First-principles data

Cu2GaAlS4 (I-4) was studied in r2SCAN, where its volume equals 18.5 Å³/atom.
Within r2SCAN+rVV10, HoAs(100) on a LaCuOSe(102) substrate (remark: this method failed a lab check: work of separation) is found to have a work of separation of 1.34 J/m².
R-3c InF3(0001) on P63/mmc K3Sb(0001) was studied in r2SCAN+rVV10, where its work of separation equals 1.54 J/m², its shortest distance across equals 2.44 Å and its interface dipole equals 2.48 eV.
Within r2SCAN+rVV10 with HSE06 band edges, Ibam SiS2(010) on Pm-3m BaSnO3(110) is found to have a valence offset (film less substrate) of 0.348 eV and a conduction offset (film less substrate) of 1.64 eV.
B2 CoTi (Pm-3m) (treated as non-magnetic) was studied in r2SCAN, where its formation energy equals -0.25 eV/atom. In the lab, CoTi (Pm-3m) shows a formation enthalpy of -82.6 kJ/mol, or -0.428 eV/atom (298 K, direct synthesis calorimetry).
BeO(11-20) on TiO<sub>2</sub>(100) (P4<sub>2</sub>/mnm) was studied in r2SCAN+rVV10 with HSE06 band edges, where its valence offset (film less substrate) equals -0.500 eV and its conduction offset (film less substrate) equals 5.72 eV.
Within r2SCAN+rVV10 with HSE06 band edges, MgH<sub>2</sub>(101) on La<sub>2</sub>Si<sub>2</sub>O<sub>7</sub>(001) is found to have a valence offset (film less substrate) of 1.55 eV and a conduction offset (film less substrate) of -0.514 eV.
Within r2SCAN, the InP(110)–Au interface is found to have an interface energy of 0.493 J/m².
Within r2SCAN with HSE06 band edges, the Ga<sub>2</sub>AsSb(001)–Lu interface (remark: this method failed a lab check: a barrier's change between two contacts on one III–V crystal; this method failed a lab check: a barrier's change between two nitrides or other such compounds on Si or Ge) is found to have an electron barrier of -0.262 eV and a hole barrier of 0.673 eV.
Within r2SCAN, a film of NbSr on a-ZrO<sub>2</sub> (remark: a learned potential made the glass) is found to have a work function of the parted electrode of 2.79 eV and a unrelaxed work of separation of 3.14 J/m².
Within r2SCAN+rVV10, BaTiSi<sub>3</sub>O<sub>9</sub>(0001) on an InGaO<sub>3</sub>(10-10) substrate, coincidence cell 2 is found to have a work of separation of 1.64 J/m², a shortest distance across of 1.65 Å and an interface dipole of 1.91 eV.
Within r2SCAN+rVV10, P63/mmc Zr(0001) on Fd-3m C(110), fit 4 is found to have a shortest distance across of 2.14 Å.
Within r2SCAN, tetragonal Ta<sub>2</sub>Si (I4/mcm) is found to have an energy given off on taking up solid Mg of 0.00 eV per Mg atom and a mass that the first step takes up as Mg of 0.0 %.
AlPd on amorphous HfO2 was studied in r2SCAN (remark: a learned potential made the glass), where its work function of the parted electrode equals 4.35 eV and its unrelaxed work of separation equals 1.75 J/m².
Within r2SCAN+rVV10, P63/mmc Re(10-10) on Pbca PdSe2(001) (remark: this method failed a lab check: work of separation) is found to have a work of separation of 2.61 J/m².
CaI<sub>2</sub>(0001) on RbLaO<sub>2</sub>(0001) was studied in r2SCAN+rVV10 with HSE06 band edges, where its valence offset (film less substrate) equals -3.02 eV and its conduction offset (film less substrate) equals -3.49 eV.
VNi<sub>3</sub>(001) on a cubic TaN(100) substrate was studied in r2SCAN+rVV10, where its work of separation equals 3.56 J/m², its shortest distance across equals 1.89 Å and its contact potential equals 1.65 eV.
Within r2SCAN, Ca5Si3 on SiGe(110) is found to have an interface energy of 0.166 J/m².
Mg3Si on amorphous HfSiO4 was studied in r2SCAN with HSE06 band edges (remark: a learned potential made the glass; doubtful), where its hole barrier equals 5.21 eV.
CdSe(110) [F-43m] grown on Cu2ZnGeS4(110) [I-42m] was studied in r2SCAN+rVV10, where its work of separation equals 0.692 J/m², its shortest distance across equals 2.31 Å and its interface dipole equals -0.0471 eV.
Immm K2PtS2(001) on Fm-3m SnTe(100) was studied in r2SCAN+rVV10 with HSE06 band edges, where its valence offset (film less substrate) equals -0.119 eV and its conduction offset (film less substrate) equals 2.03 eV.
Within r2SCAN+rVV10, Pm-3m LaZn(110) on P-4m2 CdZnTe2(100) [zincblende (110)], fit 3 (remark: this method failed a lab check: work of separation) is found to have a work of separation of 1.27 J/m².
a Mo(110) contact to 1L Sb<sub>2</sub>Te<sub>3</sub> was studied in r2SCAN+rVV10 (remark: the sheet didn't stay whole), where its unrelaxed work of separation equals 2.09 J/m², its spacing equals 2.41 Å, its work function of the contact equals 4.67 eV and its change of vacuum level on adding the sheet equals -0.330 eV.
Within a dielectric-dependent hybrid + spin-orbit coupling, the PbSnO<sub>3</sub>/SrZrO<sub>3</sub> heterojunction, coherently strained to (001)-oriented SrZrO<sub>3</sub> (remark: this method failed a lab check: barrier for electrons) is found to have an electron barrier from the first layer into the second of 1.92 eV.
Within r2SCAN+rVV10 with HSE06 band edges, ScPt(110) on top of SiGe(110) (remark: this method failed a lab check: a barrier's change between two metals on one substrate) is found to have an electron barrier of 0.636 eV and a hole barrier of 0.373 eV.
the GaAs<sub>1−x</sub>Sb<sub>x</sub> (x = 0.375)/Cd<sub>0.5</sub>Mg<sub>0.5</sub>S<sub>0.3125</sub>Se<sub>0.6875</sub> heterojunction, coherently strained to (110)-oriented Hg<sub>0.1875</sub>Cd<sub>0.8125</sub>S was studied in HSE06 + spin-orbit coupling (remark: this method failed a lab check: barrier for electrons), where its electron barrier from the first layer into the second equals 0.130 eV.
Within r2SCAN+rVV10 with HSE06 band edges, monolayer ZrSe3 on CuZn(110) (remark: the sheet didn't stay whole; this method failed a lab check: a barrier's change between two contacts, against spectra) is found to have an electron barrier of 0.279 eV and a hole barrier of 0.945 eV.
Within r2SCAN+rVV10, Os(0001) on ZrO2(−111) (baddeleyite structure) is found to have a spacing of 1.94 Å.
NaI(110) on a ZrSe<sub>3</sub>(001) substrate was studied in r2SCAN+rVV10, where its work of separation equals 0.224 J/m², its shortest distance across equals 3.23 Å and its interface dipole equals 0.154 eV.
Within r2SCAN+rVV10, P21/c Ca3WO6(10-1) on R-3m LaCuO2(01-12) is found to have a work of separation of 1.31 J/m², a shortest distance across of 2.27 Å and an interface dipole of -0.0247 eV.
HfSe<sub>3</sub>(001) on a LaAsTe(001) substrate was studied in r2SCAN+rVV10, where its work of separation equals 0.655 J/m², its shortest distance across equals 3.09 Å and its interface dipole equals 1.14 eV.
K<sub>2</sub>PtS<sub>2</sub>(001) on SnO<sub>2</sub>(100) was studied in r2SCAN+rVV10 with HSE06 band edges, where its valence offset (film less substrate) equals 3.03 eV and its conduction offset (film less substrate) equals 2.58 eV.